Within GGA-PBEsol, Co₃Fe(11-20) (space group No. 187) (slab thickness = 7.4 Å) is found to have a surface formation energy of 2.8 J m-2. Within PET-MAD-S 1.6 (machine-learned potential), Ge₃N₈SiSn₂ (space group No. 5) is found to have a Hill shear modulus of 89.20 GPa, a Hill-averaged Young's modulus of 230.5 GPa, a maximum zone-centre phonon frequency ω_max of the modelled cell of 863.9 cm⁻¹, a mixing energy relative to Ge₃Si₃N₈ and Ge₃Sn₃N₈ in the C2 structure of 3.397 meV atom⁻¹, a Poisson's ratio (Voigt–Reuss–Hill average) of 0.292 and a HV (empirical estimate) of 13.47 GPa. Substitutional Ag on the Ir site (Ag_{Ir}) (next to 3 Ni, 1 Ru and 6 Si) in Ir₃Ni₂RuSi₃ (space group No. 156) (on 1 of 12 sublattice sites) was studied in GGA-PBEsol, where its substitutional energy equals 1.6 eV. Within MACE-MPA-0 (machine-learned potential), neutral Sn on the C site (Sn_{C}) in wurtzite CSn (36-atom host supercell, C-rich regime) is found to have an E_f of 0.0 eV. CoFeNi (space group No. 107) was studied in GGA-PBE, where its electronic DOS in a window of about ±0.4 eV centered on the Fermi energy equals 1.041 states/eV per atom, its DOS spin polarization near EF equals -58.95 % and its largest local spin magnetic moment μ_spin equals 2.613 μ_B. GeHfO₁₀W₂ (space group No. 25) was studied in r2SCAN meta-GGA (remark: doubtful: it includes the strain energy of another functional's geometry), where its E_f equals -2.4 eV atom⁻¹. Within PBE+D3(BJ), a neutral Ti vacancy (V_{Ti}) in S₄TiZr (space group No. 164) (24-atom supercell) is found to have an average outward displacement of the defect's nearest neighbors of 0.006 Å and a maximum change in position of a host atom of 0.093 Å. Within PBE+D3(BJ), a 2D form of 2H-SSeW (space group No. 186) (3-layer-thick film) is found to have a cleavage energy of 0.7 J m-2. Within GGA-PBE, substitutional Co on the Mn site (Co_{Mn}) in MnNaO₂ (space group No. 13) (on 1 of 8 sublattice sites) is found to have a substitutional energy of 2.3 eV. Al₂AsP(11-20) (space group No. 156) (slab thickness = 3.9 Å) was studied in SevenNet-l3i5 (machine-learned potential), where its surface formation energy equals 0.6 J m-2. Ge₃SiTi₂(100) (space group No. 5) (slab thickness = 8.6 Å) was studied in r2SCAN meta-GGA, where its WF equals 4.3 eV. CIr₄ (space group No. 221) was studied in GGA-PBE, where its electronic DOS in a window of about ±0.4 eV centered on the Fermi energy equals 1.206 states/eV per atom. Within GGA-PBE, substitutional Sb on the Te site (Sb_{Te}) (next to 2 Cd, 1 Mg and 1 Zn) in Cd₄HgMg₂Te₈Zn (space group No. 44) (12.5% Sb substitution) is found to have a unit cell dimension a of 9.279 Å, a lattice constant b of 9.189 Å, a length of lattice vector c of 13.08 Å, an average distance from the dopant site to its 4 nearest neighbors of 2.771 Å and a relative change in volume per atom of -0.294 %. A (110) film of KCl (about 8 Å thick, with Na for the outermost K) was studied in HSE06 hybrid DFT, where its calculated energy gap equals 4.6 eV. Within r2SCAN meta-GGA, a neutral native In interstitial (Inᵢ) in Ga₃InSb₄ (space group No. 115) (32-atom supercell) is found to have a calculated max. energy gap near EF of 0.289 eV and a calculated energy gap between occupied and unoccupied states of 0.000 eV. Experimentally, undoped Ga0.75In0.25Sb (alloy, F-43m) has a band gap of 0.5 eV (polycrystal, 300 K, electrical and optical). Within r2SCAN meta-GGA, Cs₂F₆Si(110) (space group No. 225) (slab thickness = 12.5 Å) is found to have an average nearest-neighbor distance ⟨dNN⟩ of 2.003 Å, a film thickness t from the outermost nuclear positions of 11.56 Å and a separation of the closest pair of atoms of 1.679 Å. N₄SSe₃Ta₄ (space group No. 107) was studied in PET-OMat-S (machine-learned potential), where its Hill shear modulus equals 73.36 GPa, its Hill-averaged Young's modulus equals 193.3 GPa, its maximum zone-centre phonon frequency ω_max of the modelled cell equals 706.4 cm⁻¹, its mixing energy relative to TaNS and TaNSe in the P4/nmm structure equals 7.846 meV atom⁻¹, its Poisson's ratio (Voigt–Reuss–Hill average) equals 0.317 and its longitudinal wave velocity of the polycrystalline aggregate equals 5.117 km s⁻¹. cubic Cl₂Sr was studied in HSE06@PBE, where its calculated max. energy gap near EF equals 6.552 eV and its calculated energy gap between occupied and unoccupied states equals 6.552 eV. When it is measured, the band gap is 7.5 eV (Cl K and L2). Within r2SCAN meta-GGA, C₃Ta₂Zr (space group No. 59) (remark: doubtful) is found to have an electronic DOS in a window of about ±0.4 eV centered on the Fermi energy of 0.266 states/eV per atom. AlGa₂P₃(11-20) (space group No. 156) (slab thickness = 7.8 Å) was studied in DFT-LDA, where its conduction band minimum below the vacuum level equals 4.4 eV. Within GGA-PBE, N₂W (space group No. 187) is found to have a C44 of 226.8 GPa, a Poisson's ratio (Voigt–Reuss–Hill average) of 0.229, a longitudinal wave velocity of the polycrystalline aggregate of 7.366 km s⁻¹, an aggregate shear-wave velocity VS of 4.368 km s⁻¹ and a Debye temperature ΘD from the average sound velocity of 677.8 K. As₂AuCo(10-10) (space group No. 164) (slab thickness = 13.3 Å) was studied in GGA-PBE, where its WF equals 4.7 eV. L10 CuNi (space group P4/mmm) was studied in LAK (remark: doubtful), where its electronic DOS in a window of about ±0.4 eV centered on the Fermi energy equals 1.077 states/eV per atom. Within GGA-PBEsol, Cu₃RbS₂ (space group No. 12) is found to have a mass per unit volume of 5.244 g/cc, an average nearest-neighbor distance ⟨dNN⟩ of 2.424 Å, a unit cell dimension a of 14.43 Å, a lattice constant b of 3.846 Å, a length of lattice vector c of 8.374 Å and a cell angle beta (conventional cell) of 111.9 °. When Cu3RbS2 (C2/m) is measured, a = 14.813, b = 3.941, c = 8.364 Å (single crystal, 294 K, single-crystal diffraction, on the paper's own axes). A neutral Re vacancy (V_{Re}) in ReW₃ (space group No. 223) (32-atom supercell) was studied in GGA-PBEsol, where its electronic DOS in a window of about ±0.4 eV centered on the Fermi energy equals 0.662 states/eV per atom. Within r2SCAN+rVV10, C₃Ta₂V(010) (space group No. 15) (slab thickness = 13.9 Å) is found to have an electronic DOS in a window of about ±0.2 eV centered on the Fermi energy of 0.378 states/eV per atom. Within GGA-PBEsol, the (001) surface of HfTiO4 (space group P21) (10.1 Å film) is found to have a conduction band minimum below the vacuum level of 1.8 eV. A neutral Si vacancy (V_{Si}) (7-fold site) in FePdSi₄ (space group No. 166) (24-atom supercell) was studied in r2SCAN meta-GGA, where its average outward displacement of the defect's nearest neighbors equals 0.005 Å and its maximum change in position of a host atom equals 0.143 Å. Cd₄S₃Te(11-20) (space group No. 166) (slab thickness = 3.9 Å) was studied in GGA-PBEsol, where its calculated energy gap equals 1.1 eV. Within PET-OMat-S (machine-learned potential), neutral Hf on the Sn site (Hf_{Sn}) in Hf₂O₈SiSn (space group No. 119) (48-atom host supercell, chemical potentials taken from the elemental phases) is found to have an E_f of -5.5 eV. Within GGA-PBEsol, MgPb₂(11-20) (space group No. 187) (slab thickness = 3.5 Å) is found to have a surface formation energy of 0.5 J m-2. Within MACE-MPA-0 (machine-learned potential), Hf₂S₈TiZr (space group No. 10) (remark: doubtful: it includes the strain energy of another functional's geometry) is found to have an E_f of -1.5 eV atom⁻¹.